ordered Sn0.5Si0.5O2 (Cmmm), under 6 GPa / GLLB-SC / electron effective mass 0.34 mₑ
ordered Zr0.5Ti0.5O2 (P-4m2) / HSEsol / computed minimum direct band gap 3.907 eV; vs experiment: Zr0.5Ti0.5O2 (alloy, Pbcn): band gap = 3.65 eV (diffuse reflectance at room temperature)